Calculated properties

GaN: GaN with 1 C, 1 Mg and 1 H added, and 2 Ga removed, in charge state +1, structure 05b930 by PBEsol -> energy from the start -1.29 eV
Rb3MoO4(OH) (space group C2, monoclinic) by r2SCAN -> volume 19 Å³ per atom
UPt2 (space group I4/mmm) by r2SCAN -> largest atomic moment 1.86 μB, magnetisation 0.00 T, size of the spin polarisation at Fermi level 0.0 %, lead of parallel spins over the best other order -38 meV per magnetic atom
Al2O3: the α-Al2O3(0001) surface with 2 Cl and 2 H added, and 1 O removed, structure d42541 by r2SCAN -> energy from the start -0.10 eV
La2Pt2InSnGe2 (space group Pmmn) by r2SCAN -> net moment 0.0 μB per atom
Mg4Cu3As4 (001) surface (space group P-42m, tetragonal) by the study of adsorption in HSE06+D4 (starting from r²SCAN's structures) -> adsorption energy of H by HSE06+D4 -0.02 eV
Pt/Pd(111), 250 °C, 100 Pa by PBE -> lowest exchange energy with the second layer 0.01 eV, barrier of OH + H 0.26 eV, log10 of the cleaning time in seconds -2.27
BiCdO2Cl (space group C2/m, monoclinic) by r²SCAN+rVV10 -> volume 20 Å³ per atom [measured: BiCdO2Cl (P21/m): volume 18.65 Å³/atom (293 K, diffraction)]
PdGaCl5 (space group Pnna, orthorhombic) by a learned potential, on a structure that the potential relaxed and DFT didn't -> volume by a learned potential, on a structure that it relaxed and DFT didn't 25.85 Å³ per atom, formation energy by a learned potential, on a structure that it relaxed and DFT didn't -0.993 eV per atom, energy above rivals by a learned potential, on a structure that it relaxed and DFT didn't 58 meV per atom
BaBe2O3 (space group Fddd, orthorhombic) by r²SCAN+rVV10 -> energy of formation -2.9 eV per atom
BaPt (space group Pm-3m) by r²SCAN+rVV10 -> volume 27 Å³ per atom [measured: BaPt (P63/mmc): volume 30.01 Å³/atom (293 K, diffraction)]
OV⁰ defect in cubic SiC with one carbon atom in a back position at a strain of (+1.2, +0.6, +1)% by r²SCAN with broken-symmetry determinants -> zero-spin state above the triplet 0.11 eV
MnFeCo4Ge2 (space group Amm2, orthorhombic), no spin by r2SCAN -> volume 11 Å³ per atom
KPbBr3 (space group R-3, rhombohedral) by r²SCAN+rVV10 -> energy of formation -1.4 eV per atom
OsRh3 (space group R-3m, rhombohedral) by PBE -> density 14.68 g/cm³, energy above competing phases 21 meV/atom, cohesive energy 6.38 eV/atom, states at Fermi level 1.21 per eV per atom
KCuSc2Te4 (space group P2/m, monoclinic) by r²SCAN+rVV10 -> calculated least direct gap 0.55 eV
SrLa3Ga6 (space group Amm2, orthorhombic) by r2SCAN -> energy of formation -0.7 eV per atom
Na2ZnS2 (space group Ibam, orthorhombic) by r²SCAN+rVV10 -> energy of formation -1.2 eV per atom
ThOsSi (001) surface (space group P4/nmm, tetragonal) by PBE -> surface energy 0.7 J/m²
Na4WO5 (space group P-1) by r2SCAN -> energy of formation -2.2 eV per atom
FeOCl-type ZrNCl (001) surface by r²SCAN+rVV10 -> semilocal ionisation energy 6.68 eV, semilocal electron affinity 4.42 eV
α-Ti (space group P63/mmc), (10-10) surface by r2SCAN -> surface energy 2.2 J/m² [measured: Ti (P63/mmc): mean surface energy 1.7 J/m²]
BiZnO2Cl (space group P21/m, monoclinic) by r²SCAN+rVV10 -> volume 18 Å³ per atom
RbYO2 (space group I-42d, tetragonal) by r2SCAN -> density 3.92 g/cm³, cohesive energy 5.43 eV/atom